{"compound": "D019 WCo3", "space_group": "P6_3/mmc", "system": "+3% biaxial (10-10) strain at constant perpendicular cell length", "method": "HSE06 hybrid DFT", "remark": "doubtful: this method may have relaxed the cell to another structure than the given one", "magnetization M [Bohr magnetons per atom]": 1.30}
{"compound": "Ti5Cu3", "space_group": "P-4m2", "method": "HSE06 hybrid DFT", "magnetization M [Bohr magnetons per atom]": 0.46}
{"compound": "2H-VTe2", "method": "r2SCAN+D3(BJ)+SOC", "magnetization M [Bohr magnetons per atom]": 0.34}
{"compound": "CoNi3", "space_group": "R-3m", "system": "+2.4% biaxial (0001) strain at constant perpendicular cell length", "lab value": "unstrained Co0.25Ni0.75 (alloy, fcc, Fm-3m): saturation moment per atom = 0.876 μB (298 K)", "method": "r2SCAN meta-GGA", "magnetization M [Bohr magnetons per atom]": 1.02}
{"compound": "FeSi2", "space_group": "I4/mcm", "method": "r2SCAN meta-GGA", "remark": "not the ground state", "magnetization M [Bohr magnetons per atom]": 0.39}
{"compound": "Ce2PdZnO6", "space_group": "R-3", "method": "LDA (VWN)", "magnetization M [Bohr magnetons per atom]": 0.19}
{"compound": "CoSnF6", "space_group": "R-3", "method": "GGA-PBEsol", "magnetization M [Bohr magnetons per atom]": 0.38}
{"compound": "SrCo2Ge2", "space_group": "I4/mmm", "system": "cell parameters taken from SrRu2Ge2", "method": "BLYP", "magnetization M [Bohr magnetons per atom]": 0.27}
{"compound": "cubic perovskite SrFeO3", "space_group": "Pm-3m", "system": "+4.5% uniaxial strain along [001], other dimensions held", "lab value": "unstrained SrFeO3 (Pm-3m): saturation moment per atom = 0.7 μB (in a saturating field, 4 K, pulsed-field magnetization along [111])", "method": "r2SCAN+rVV10", "magnetization M [Bohr magnetons per atom]": 0.80}
{"compound": "V3Mo3Ni2", "space_group": "R32", "method": "DFT-LDA", "magnetization M [Bohr magnetons per atom]": 0.00}
{"compound": "Ti6Mn4FeRu", "space_group": "I4/mmm", "method": "DFT-LDA", "magnetization M [Bohr magnetons per atom]": 0.00}
{"compound": "PbVO2H", "space_group": "P4/mmm", "method": "SOGGA", "remark": "not the ground state", "magnetization M [Bohr magnetons per atom]": 0.19}
{"compound": "B2 NiMn", "space_group": "Pm-3m", "system": "+4.5% [111] uniaxial strain, lateral dimensions fixed", "method": "WC", "magnetization M [Bohr magnetons per atom]": 2.21}
{"compound": "MoCo5", "space_group": "P-62m", "method": "GGA-PBEsol", "magnetization M [Bohr magnetons per atom]": 0.63}
{"compound": "CoIrAg", "space_group": "I4mm", "method": "BEEF-vdW", "magnetization M [Bohr magnetons per atom]": 0.75}
{"compound": "BaMnSO", "space_group": "P2_1/m", "method": "PBEsol+SOC", "magnetization M [Bohr magnetons per atom]": 0.00}
{"compound": "CoNiCu4", "space_group": "P2/m", "method": "DFT-LDA", "magnetization M [Bohr magnetons per atom]": 0.26}
{"compound": "Ti4NbCo5", "space_group": "P4/mmm", "system": "P = 3 GPa", "method": "GGA-PBEsol", "magnetization M [Bohr magnetons per atom]": 0.17}
{"compound": "CoRhO4", "space_group": "P2/m", "method": "r2SCAN+D3(BJ)", "magnetization M [Bohr magnetons per atom]": 0.30}
{"compound": "CaFeO2", "space_group": "P4/mmm", "method": "optB88-vdW+U", "magnetization M [Bohr magnetons per atom]": 1.00}
{"compound": "NbAl2Mn3", "space_group": "P4/mmm", "system": "on the lattice of HfAl2Mn3", "method": "r2SCAN+rVV10", "magnetization M [Bohr magnetons per atom]": 1.44}
{"compound": "Ba2ZrFeO6", "space_group": "Fm-3m", "method": "r2SCAN meta-GGA", "magnetization M [Bohr magnetons per atom]": 0.40}
{"compound": "PtFe2", "space_group": "Fm-3m", "method": "r2SCAN meta-GGA", "magnetization M [Bohr magnetons per atom]": 2.36}
{"compound": "Mn3FeNi2Al6", "space_group": "Cmmm", "method": "r2SCAN meta-GGA", "magnetization M [Bohr magnetons per atom]": 0.72}